We ran DFT (PBEsol) on Hf2Zr2CN (space group Cmmm) (remark: without LO-TO splitting) and found that its highest phonon wavenumber at q = 0 (without LO–TO splitting) is 618 cm⁻¹.

We ran MACE-MPA-0 (machine-learned potential) on PbZnSnTe3 (space group Imm2) (on the lattice of PbCdSnTe3) (remark: without LO-TO splitting) and found that its highest phonon wavenumber at q = 0 (without LO–TO splitting) is 131 cm⁻¹.

When NbTiSi (space group I4/mmm) is calculated with DFT (PBEsol) (remark: without LO-TO splitting), the highest phonon wavenumber at q = 0 (without LO–TO splitting) is 401 cm⁻¹.

We ran PET-OMAD-S (machine-learned potential) on Al7Ti (space group P2/m) (remark: without LO-TO splitting) and found that its highest phonon wavenumber at q = 0 (without LO–TO splitting) is 343 cm⁻¹.

When RuCuBi2O6 (space group R3) (at 6 GPa) is calculated with DFT (PBEsol) (remark: not the ground state; without LO-TO splitting), the highest phonon wavenumber at q = 0 (without LO–TO splitting) is 611 cm⁻¹.

When Pt3SeS3Te2 (space group P3m1) (-2.4% equibiaxial strain in (0001)) is calculated with rVV10 (remark: without LO-TO splitting), the highest phonon wavenumber at q = 0 (without LO–TO splitting) is 297 cm⁻¹.

We ran Stillinger-Weber (force field) on ordered Hg0.5Cd0.5Se0.75Te0.25 (space group Pm) (+1.5% equibiaxial strain in (100)) (remark: without LO-TO splitting) and found that its highest phonon wavenumber at q = 0 (without LO–TO splitting) is 236 cm⁻¹.

When SnPb4Te5 (space group R-3m) is calculated with MACE-MPA-0 (machine-learned potential) (remark: without LO-TO splitting), the highest phonon wavenumber at q = 0 (without LO–TO splitting) is 139 cm⁻¹.

We ran DFT (PBEsol) on AlSc6N7 (space group Immm) (+0.8% equibiaxial strain in (001)) (remark: without LO-TO splitting) and found that its highest phonon wavenumber at q = 0 (without LO–TO splitting) is 681 cm⁻¹.

Measurements on CuGaO2 (rhombohedral delafossite, R-3m) find a highest zone-centre phonon of 729 cm⁻¹ (Raman spectroscopy). We ran DFT (r2SCAN) on 2H delafossite copper gallium oxide (remark: without LO-TO splitting) and found that its highest phonon wavenumber at q = 0 (without LO–TO splitting) is 767 cm⁻¹.

When CdAg2GeSe2Te2 (space group C2) is calculated with DFT (PBEsol) (remark: without LO-TO splitting), the highest phonon wavenumber at q = 0 (without LO–TO splitting) is 248 cm⁻¹.

When TlKGeCl5Br (space group Imm2) is calculated with rev-vdW-DF2 (remark: without LO-TO splitting), the highest phonon wavenumber at q = 0 (without LO–TO splitting) is 286 cm⁻¹.

We ran DFT (PBEsol) on Au2YBa (space group P4/mmm) (remark: without LO-TO splitting) and found that its highest phonon wavenumber at q = 0 (without LO–TO splitting) is 145 cm⁻¹.

When Hg3Mg3Se2S4 (space group Cm) (in the unit cell of Cd3Hg3Se2S4) is calculated with PET-MAD-S 1.6 (machine-learned potential) (remark: without LO-TO splitting), the highest phonon wavenumber at q = 0 (without LO–TO splitting) is 325 cm⁻¹.

When Pb4SiGe3 (space group P3m1) (on the lattice of Sn4SiGe3) is calculated with hybrid DFT (HSE06) (remark: without LO-TO splitting), the highest phonon wavenumber at q = 0 (without LO–TO splitting) is 383 cm⁻¹.

We ran DFT (r2SCAN) on ordered Mg0.25Hg0.5Zn0.25Te (space group R3m) (remark: without LO-TO splitting) and found that its highest phonon wavenumber at q = 0 (without LO–TO splitting) is 260 cm⁻¹.